{"compound": "yttrium ruthenium boride (YRuB)", "space_group": "#189", "method": "PET-MAD-S 1.6 (machine-learned potential)", "atomic volume [A^3/atom]": 15.2}
{"compound": "cadmium zinc chloride (Cd2ZnCl6)", "system": "two-dimensional crystal, +3.6% biaxial strain in its plane", "method": "r2SCAN+D3(BJ)", "valence band maximum below the vacuum level [eV]": 8.27}
{"compound": "lutetium iron oxide (LuFe2O4)", "space_group": "#12", "system": "-1% biaxial strain in the (001) plane", "method": "GGA-PBE", "atomic volume [A^3/atom]": 12.1, "measured": "unstrained LuFe2O4 (R-3m): volume 12.34 Å³/atom (diffraction)"}
{"compound": "Cd2AsBr", "space_group": "#156", "method": "optB88-vdW", "C44 [GPa]": 3.84, "ν_H": 0.391, "aggregate compressional wave velocity V_P [km/s]": 2.732, "v_t (polycrystal) [km/s]": 1.155, "Debye temperature derived from elastic moduli [K]": 121.7}
{"compound": "PbBiFeTiO6", "space_group": "#44", "system": "-1% biaxial strain in the (100) plane", "method": "GGA-PBEsol", "hole effective mass (harmonic mean over directions) [m₀]": 1.879, "maximum local spin moment [μB]": 3.859, "strain energy E_s [meV atom⁻¹]": 1.762, "⟨σ_∥⟩ (tension positive) [GPa]": -1.840}
{"compound": "Gd-Na-In-Hg compound GdNaInHg", "space_group": "#129", "method": "GGA-PBE", "magnetization M [Bohr magnetons per atom]": 1.79}
{"compound": "yttrium aluminum nitride (YAl4N5)", "space_group": "#87", "method": "GGA-PBEsol", "hole effective mass (harmonic mean over directions) [m₀]": 0.448}
{"compound": "Bi2O2Se", "space_group": "R-3m", "method": "r2SCAN+D4", "calculated E_g (direct) [eV]": 1.794}
{"compound": "Au-Ag-Sn compound Au3Ag3Sn2", "space_group": "#25", "method": "MACE-MPA-0 (machine-learned potential)", "lowest zone-center optical phonon frequency (negative if imaginary) [1/cm]": 34.36}
{"compound": "tungsten rhenium sulfide (WReS4)", "system": "two-dimensional crystal", "method": "GGA-PBEsol", "workfunction [eV]": 4.36}
{"compound": "Al3PAs2", "space_group": "#119", "method": "GFN1-xTB (tight binding)", "atomic volume [A^3/atom]": 21.5}
{"compound": "tetragonal LaNbO4", "system": "-1% biaxial strain in the (001) plane", "method": "GGA-PBEsol", "calculated E_g (direct) [eV]": 4.157, "measured": "unstrained LaNbO4 (monoclinic fergusonite, C2/c): band gap 4.35 eV (powder, UV-vis diffuse reflectance)"}
{"compound": "Mg2ZnO3", "space_group": "C2/m", "system": "-1% biaxial strain in the (001) plane", "method": "GGA-PBEsol", "remark": "without LO-TO splitting", "ω_max(Γ) [1/cm]": 591}
{"compound": "Li6TeO6", "space_group": "#148", "method": "GGA-PBE", "static dielectric constant ε_0": 9.0}
{"compound": "Ga4Sb3Bi", "space_group": "#9", "method": "PET-OMat-S+D3(BJ) (machine-learned potential)", "B_0 [GPa]": 47}
{"compound": "rhenium germanide (ReGe2)", "space_group": "#139", "method": "GGA-PBE", "aggregate compressional wave velocity V_P [km/s]": 4.839, "v_t (polycrystal) [km/s]": 2.684, "Debye temperature derived from elastic moduli [K]": 358.1}